Measurements on Y5Sn3 (P63/mcm) find a volume of 28.03 Å³/atom (diffraction). PBEsol gives Y5Sn3 (P63/mcm) an average volume per atom of 27.6 Å³ per atom. Experimentally, O2Sb (Pna21) has a volume of 12.83 Å³/atom (diffraction). RPBE predicts that O2Sb (Pna21, #33) has an average volume per atom of 14.1 Å³ per atom. When BrK (Fm-3m) is measured, the volume is 35.69 Å³/atom (diffraction). RPBE gives B1 BrK an average volume per atom of 41.5 Å³ per atom. When O7P2Si (P21/c) is measured, the volume is 10.88 Å³/atom (diffraction). PBE predicts that cubic O7P2Si (Pa-3, #205) has an average volume per atom of 11.6 Å³ per atom. As measured, BMn (Pnma) has a volume of 8.59 Å³/atom (300 K, diffraction). MS2 predicts that FeB-type BMn has an average volume per atom of 8.2 Å³ per atom. In experiments on I3Zr (P63/mcm), the volume is 37.78 Å³/atom (diffraction). PBEsol gives I3Zr (Pmmn, #59) an average volume per atom of 37.5 Å³ per atom. In experiments on FeO (Fm-3m), the volume is 10.12 Å³/atom (298 K, diffraction). r2SCAN+D3 gives FeO (Fm-3m) an average volume per atom of 9.5 Å³ per atom. Experimentally, Cu2O5S (C2/m) has a volume of 11.94 Å³/atom (diffraction). revPBE+D3 predicts that dolerophanite (Cu2O5S) has an average volume per atom of 12.1 Å³ per atom. BLYP predicts that Al3CeNi2 (P6/mmm, #191) has an average volume per atom of 17.0 Å³ per atom. As measured, TiPd (Pm-3m) has a volume of 16.08 Å³/atom (diffraction). vdW-DF-cx predicts that B19 TiPd (Pmma) has an average volume per atom of 15.2 Å³ per atom. Measurements on CsGeI3 (R3m) find a volume of 42.79 Å³/atom (293 K, diffraction). r²SCAN gives CsGeI3 (R3m) an average volume per atom of 44.7 Å³ per atom. Experiment gives IrMnSn (F-43m) a volume of 19.69 Å³/atom (diffraction). PBE predicts that IrMnSn (F-43m, #216) has an average volume per atom of 19.4 Å³ per atom. As measured, Se2W (P63/mmc) has a volume of 20.15 Å³/atom (diffraction). r2SCAN+rVV10 gives 2H-Se2W an average volume per atom of 20.7 Å³ per atom. Measurements on In2Li2Se6Si (Cc) find a volume of 25.07 Å³/atom (296 K, diffraction). B3LYP gives In2Li2Se6Si (Cc, #9) an average volume per atom of 27.6 Å³ per atom. In experiments on BiMn2O5 (Pbam), the volume is 11.59 Å³/atom (diffraction). revPBE+D3 gives BiMn2O5 (Pbam, #55) (remark: D3 may have made this false) an average volume per atom of 11.6 Å³ per atom. Measurements on Pb3Sc5 (P63/mcm) find a volume of 23.90 Å³/atom (diffraction). PBE gives Pb3Sc5 (P63/mcm, #193) an average volume per atom of 24.6 Å³ per atom.